DFT results

Q: What does LDA give for the (100) facet of Sc2Zn [I4/mmm] (9.8-Å-thick slab)?
A: The density of electronic states g(E) within roughly 0.2 eV on either side of the Fermi level is 1.422 states/eV per atom.

Task: estimate the r²SCAN result for Fe substituting for Al in gamma-TiAl [P4/mmm] (25% Fe).
Answer: spin polarization around the Fermi energy 17.51 %, total spin moment per cell 1.252 μ_B and max. atomic spin moment ms 2.570 μ_B

Task: estimate the HSEsol result for a 2D sheet of CrPd2O6.
Answer: calculated E_gap (HOMO-LUMO) 1.426 eV and max. atomic spin moment ms 2.032 μ_B

Q: What does TASK give for a 2D sheet of Te2Se [P63mc] (4 layers thick) (remark: doubtful)?
A: The ionization potential is 5.83 eV.

Task: estimate the HSE result for C16N8H48Br3Cl [P1].
Answer: calculated bandgap energy 6.22 eV

Q: What does GGA-PBEsol give for the P_O defect (next to 2 Ru) in Ba2TiRuO6 [P4/mmm] (substitution level 1/18)?
A: The density of electronic states g(E) within roughly 0.4 eV on either side of the Fermi level is 0.282 states/eV per atom.

Q: What does GGA-PBEsol give for the (010) facet of Au4GeBi2 [P21/m] (9.2-Å-thick slab)?
A: The work function Φ is 4.66 eV.

Q: What does mBEEF give for the neutral V_Ga defect in Ca5GaGe2 [I4/mcm] (simulation box of 32 atoms)?
A: The density of electronic states g(E) within roughly 0.4 eV on either side of the Fermi level is 0.512 states/eV per atom.

Task: estimate the HISS result for the (100) facet of ordered Cd0.5Zn0.5S0.5Se0.5 [Pmn21] (14.2-Å-thick slab).
Answer: calculated Eg (direct) 3.043 eV
Experiment gives Cd0.5Zn0.5S0.5Se0.5 (wurtzite, P63mc) a band gap of 2.43 eV (film, 300 K, optical transmission).

Task: estimate the r²SCAN result for the (100) surface of SrMg2SnSi [I4mm] (4.6 Å film).
Answer: γ_surf 0.82 J m-2

Q: What does HISS give for the (11-20) surface of SnZrBr6 [R-3] (17.1 Å film)?
A: The calculated Eg (direct) is 2.823 eV.

Q: What does r²SCAN give for the Si_As defect in CaPd2PAs [I4mm] (substitution level 1/9)?
A: The substitution energy E_sub is -0.28 eV.

Task: estimate the GGA-PBEsol result for MgHfAs2 [R-3m].
Answer: volume per atom 20.1 Å³/atom

Q: What does r²SCAN give for the neutral V_Cd defect (site 2 of 2) in MgCd2Zn4O7 [Cm] (simulation box of 42 atoms)?
A: The average outward breathing displacement of the defect's nearest neighbours is 0.096 angstrom and the maximum host-atom displacement Δr_max is 0.220 angstrom.

Q: What does r²SCAN give for the P_O defect in NbO [Pm-3m] (4.17% P doping)?
A: The density of electronic states g(E) within roughly 0.4 eV on either side of the Fermi level is 0.356 states/eV per atom.

Task: estimate the r²SCAN result for the neutral Sn_i defect in NiAu4Cu3Sn4 [Pmmm] (simulation box of 24 atoms) (remark: doubtful: a label or description may not fit the structure that was computed).
Answer: maximum host-atom displacement Δr_max 3.014 angstrom

Q: What does GGA-PBEsol give for a film with its surfaces parallel to the (100) planes of Au2Cu8Ge (slab thickness of about 13 Å, indexed in the ordered cell, Au atoms nearest the surface replaced with Pt)?
A: The density of electronic states g(E) within roughly 0.2 eV on either side of the Fermi level is 0.362 states/eV per atom.

Task: estimate the SCAN result for ordered MgGe0.5Sn0.25Si0.25N2 [C2].
Answer: conduction-band effective mass 0.25 m_e

Q: What does HSE give for the (11-20) surface of Ni2Ag2In5Bi [P3m1] (9.0 Å film) (remark: doubtful: it includes the strain energy of another functional's geometry)?
A: The γ_surf is 0.51 J m-2.

Q: What does LDA give for the (11-20) facet of ordered Cd0.2Hg0.6Zn0.2Te [R3m] (9.1-Å-thick slab)?
A: The electron affinity (EA) is 4.19 eV.

Q: What does LDA give for Pt3Cu2Al10 [I4/mmm]?
A: The density of electronic states g(E) within roughly 0.4 eV on either side of the Fermi level is 0.358 states/eV per atom.

Q: What does rMS-RPBEl give for Mn3Fe3CoPt [Pmm2] (remark: doubtful)?
A: The density of electronic states g(E) within roughly 0.4 eV on either side of the Fermi level is 0.910 states/eV per atom, the spin polarization around the Fermi energy is 12.84 % and the max. atomic spin moment ms is 2.890 μ_B.

Q: What does LDA give for the neutral Ga_Al defect in Al2GaB3N6 [P31m] (simulation box of 36 atoms)?
A: The calculated largest gap near EF is 3.956 eV and the calculated E_gap (HOMO-LUMO) is 3.956 eV.

Task: estimate the r2SCAN+SOC result for a neutral La vacancy in La2Rh3PtP4 [C222] (30-atom cell).
Answer: density of electronic states g(E) within roughly 0.4 eV on either side of the Fermi level 0.507 states/eV per atom